First-principles data

At the r2SCAN+D3(BJ) level, the (010) surface of Al5PAs3Sb in Cm (6.1 Å film) shows an ionisation energy of 5.46 eV.
At the GGA-PBEsol level, a (1 1 0)-oriented surface of MnFe₂Co in P4mm, no. 99 (7.9 Å film) shows a mean nearest-neighbor separation of 2.370 Å, a distance between the top and bottom atomic planes of the slab of 5.998 Å and a minimum nearest-neighbour distance of 2.324 Å.
According to CHGNet 0.3.0+D3(BJ) (machine-learned potential), a two-dimensional (2D) nanosheet of Sb₂Se₃ in Pnma, no. 62 (2 layers) has an energy of cleavage of 0.60 J m⁻².
At the GGA-PBEsol level, the (0001) surface of Mn3Ir in P63/mmc (8.0 Å film) (remark: doubtful) shows a specific surface energy of 3.08 J m⁻².
At the LDA level, ordered AlP₀.₅As₀.₅ in Pmn2₁, no. 31 (remark: doubtful) shows a me* of 0.32 m_0.
At the GGA-PBE level, a (1 1 1)-oriented surface of L12 ScIn₃ in Pm3̄m, no. 221 (5.1 Å film) (remark: doubtful) shows a DOS within ~0.2 eV of EF of 0.989 states/eV per atom.
At the HSE06@PBE level, chalcopyrite MgSiP2 in I-42d shows a calculated bandgap energy of 2.03 eV. When MgSiP2 (I-42d) is measured, the band gap is 2.34 eV (chalcopyrite, UV-vis-NIR transmittance).
According to LDA, the (110) surface of zinc-blende AlP in F-43m (5.8 Å film) has a specific surface energy of 1.14 J m⁻².
According to GGA-PBE, Zr6CoGa2 in P-62m has a DOS within ~0.4 eV of EF of 1.034 states/eV per atom.
According to GGA-PBE, a (112̄0)-oriented surface of HfZrCN in R3m, no. 160 (8.1 Å film) has a work function φ of 3.18 eV.
At the PBE+D3(BJ) level, a neutral Sb vacancy in a sheet of BiSbSeTe₂ (35-atom cell) shows a total magnetic moment per cell of 0.954 μB and a maximum local spin moment of 0.049 μB.
At the GGA-PBEsol level, Sn2SiGeO8 in Pm shows a me* of 0.24 m_0.